Crystal & Symmetry & Case & Method & Remark & Result & expt. \\
\hline
La-Rh-Cd compound La$_2$Rh$_2$Cd & P4/mbm, #127 & (211) surface & DFT (LDA) & - & surface formation energy 1.02 J m-2 & - \\
Bi$_{11}$SnF$_{36}$ (bismuth tin fluoride) & C2, #5 & - & r²SCAN0 & - & enthalpy of formation -2.57 eV atom⁻¹ & - \\
TmPd6Bi & Fm-3m & (111) surface & DFT-r2SCAN & - & surface formation energy 1.20 J m-2 & - \\
Ba3Al2Ge3 & Cmcm & (010) surface & DFT-r2SCAN & - & surface formation energy 0.26 J m-2 & - \\
beta-FeP$_4$ & C2/c, #15 & - & DFT-r2SCAN & - & magnetization M 0.00 μ_B/atom & - \\
L12 YAl3 & Pm-3m & (221) surface & DFT-r2SCAN & - & vacuum work function 3.83 eV & - \\
Ge$_2$Te$_3$ & C2/m, #12 & - & DFT-HSE06 & - & calculated E$_g$ 1.63 eV & - \\
PbCu$_2$SiS$_4$ & P3$_2$21, #154 & - & DFT-HSE06 & - & calculated E$_g$ (direct) 2.50 eV & - \\
Sr$_2$InRuO$_6$ (strontium indium ruthenium oxide) & P2$_1$/c, #14 & (011) surface & DFT-r2SCAN & - & surface formation energy 1.49 J m-2 & - \\
half-Heusler YPdSb & - & (100) surface & r²SCAN+rVV10 & - & electron affinity at the semilocal level 3.41 eV; semilocal IP 3.69 eV & - \\
InAsS4 & I-4 & - & DFT-HSE06 & - & calculated E$_g$ (direct) 3.31 eV; calculated band-gap energy (incl. SOC) 2.93 eV & - \\
Mg6Ir & Cmcm & - & DFT-r2SCAN & - & V/N 20.2 Å3/atom & - \\
Ca$_7$Sb$_3$O$_2$ & I4/mmm, #139 & - & DFT-r2SCAN & - & V/N 24.1 Å3/atom & - \\
VP$_2$O$_7$ & C2/c, #15 & - & r²SCAN+U & the magnetic order is undecided & magnetization M 0.00 μ_B/atom & - \\
Ca$_{23}$SnGe$_4$O$_{32}$ & Amm2, #38 & - & DFT-HSE06 & - & V/N 14.0 Å3/atom & - \\
LuTaGe & P4/nmm & - & DFT-r2SCAN & - & enthalpy of formation -0.66 eV atom⁻¹ & - \\
SiS2 & P21/c & - & r²SCAN+rVV10 & - & magnetization M 0.00 μ_B/atom & - \\
Ag2GaBS4 & I-4 & - & DFT-r2SCAN & - & minimum swap energy ΔE$_{swap}$ over pairs of unlike atoms 0.52 eV & - \\
Th-Ni-Al compound ThNi$_2$Al$_3$ & P6/mmm, #191 & - & DFT-r2SCAN & - & compression modulus 132 GPa & - \\
Mg2MnWO6 & R3 & - & r²SCAN+U+rVV10 & - & G 71 GPa; modulus of elasticity in tension 184 GPa & - \\
Pb2Se5 & P1 & interstitial K & the study of a defect (r²SCAN+rVV10, against HSE06's band edges) & - & mid-gap defect formation energy in the most favourable chemical-potential limit 0.87 eV; interstitial formation energy at mid-gap (elemental reference) -1.57 eV & - \\
ZnTe (zinc telluride) & P6$_4$22, #181 & P interstitial & the study of a defect (r²SCAN+rVV10, against HSE06's band edges) & - & mid-gap defect formation energy in the most favourable chemical-potential limit 1.94 eV; interstitial formation energy at mid-gap (elemental reference) 1.87 eV & - \\
4H-SrMnO3 & P63/mmc & - & DFT-r2SCAN & - & maximum local magnetic moment 2.38 μB; μ_0M_s 0.00 T; ferromagnetic stabilization energy relative to the lowest competing magnetic order -105 meV per magnetic atom & SrMnO3 (Pm-3m): ordered moment 2.6 μB (for Mn, 77 K, neutron diffraction) \\
ScZr$_2$N$_2$ (scandium zirconium nitride) & Immm, #71 & (103) surface & DFT-r2SCAN & - & surface formation energy 1.46 J m-2 & - \\
Zn3BeTe4 & I-42m & - & DFT-r2SCAN & - & enthalpy of formation -0.54 eV atom⁻¹ & - \\
NaNbO$_2$ (sodium niobium oxide) & P6$_3$/mmc, #194 & - & DFT-HSE06 & - & calculated E$_g$ (direct) 2.41 eV; calculated band-gap energy (incl. SOC) 2.27 eV & - \\
Fe-Pd compound Fe$_3$Pd & Fm$\bar{3}$m, #225 & C interstitial & DFT-r2SCAN & - & binding energy of an extra carbon atom to the host lattice -1.51 eV; relaxation volume of one C interstitial 6.8 Å^3; M$_{tot}$(host cell + one C atom) − M$_{tot}$(host cell) -2.11 μB & - \\
CaLaNi2Pb2 & P-3m1 & - & DFT-r2SCAN & the magnetic order is undecided & maximum local magnetic moment 0.19 μB; μ_0M_s 0.00 T; magnitude of the spin polarization at the Fermi level 0.00 %; ferromagnetic stabilization energy relative to the lowest competing magnetic order -4 meV per magnetic atom & - \\
BiCoSb$_{14}$Te$_{24}$ & Cm, #8 & - & r²SCAN+rVV10 & - & compression modulus 32 GPa & - \\
CeAu5Cd & I-4m2, no. 119 & - & DFT-r2SCAN & the magnetic order is undecided & magnetization M 0.16 μ_B/atom & - \\
D0a NbPt$_3$ & - & (001) surface & r²SCAN+rVV10 & - & vacuum work function 5.33 eV & - \\
La-Mg-Al compound LaMgAl$_4$ & P6/mmm, #191 & - & DFT-r2SCAN & - & G 40 GPa; modulus of elasticity in tension 101 GPa & - \\